First-principles data

Calculations on TbMg3 [Fm-3m] with r2SCAN meta-GGA yield an atomic volume of 24.4 Å³/atom. In experiments on it, the volume is 24.27 Å³/atom (diffraction).

Calculations on Mg3RuIr2Sn3 [P-62m] with r2SCAN meta-GGA yield an atomic volume of 17.8 Å³/atom.

Calculations on orthorhombic BaSrAgGe3 [Fmmm] with r2SCAN meta-GGA yield an atomic volume of 26.8 Å³/atom.

With r2SCAN meta-GGA, we obtain for MoCr2PtN [P4/mmm] an atomic volume of 12.6 Å³/atom.